Calculated properties

[M08-SO] AlLi2BSe4 (C2, monoclinic): calculated band gap = 5.02 eV
[MS0] Au4Ta (I4/mmm, tetragonal): calculated band gap = 0.00 eV
[HSE06 hybrid DFT] Ni2PdP(001) (Cmcm, orthorhombic), 6.5 Å film: calculated band gap = 0.00 eV
[r2SCAN meta-GGA] NbTl2CsTe4(001) (I-42m, tetragonal), 4.5 Å film: calculated band gap = 2.16 eV
[DFT-LDA] HgBa2PSb(010) (P21/m, monoclinic), 11.7 Å film: calculated band gap = 0.55 eV
[r2SCAN+SOC] CdNa6Ge2(010) (C2/m, monoclinic), 10.4 Å film: calculated band gap = 0.00 eV
[HSE06 hybrid DFT] Ta5Mo2 (C2/m), (001) surface, 14.3 Å film: calculated band gap = 0.00 eV
[HSE06 hybrid DFT] InPd6La2 (P-3m1, trigonal): calculated band gap = 0.00 eV
[r2SCAN+D3(BJ)] WReS2Te2 (Cm): calculated band gap = 0.00 eV
[DFT (PBEsol)] Heusler AlPd2Ti(110), 19.7 Å film: calculated band gap = 0.00 eV
[HSE06 hybrid DFT] BaMnPF (P4/nmm), (100) surface, 7.9 Å film: calculated band gap = 0.00 eV
[HISS] Sc10FeRu (P-1): calculated band gap = 0.00 eV
[HSE06 hybrid DFT] UIr2Si2 (P4/nmm) (remark: not the ground state): calculated band gap = 0.00 eV [observed: band gap 0 eV (CaBe2Ge2 type, a metal, no gap)]
[HISS] Ca2CdO3 (Immm), (001) surface, 5.0 Å film: calculated band gap = 2.30 eV
[HSE06 hybrid DFT] La2PtAl (R3m), (11-20) surface, 9.1 Å film: calculated band gap = 0.00 eV
[r2SCAN+SOC] MoNi4 (I4/m): calculated band gap = 0.00 eV [observed: band gap 0 eV (metallic, no gap)]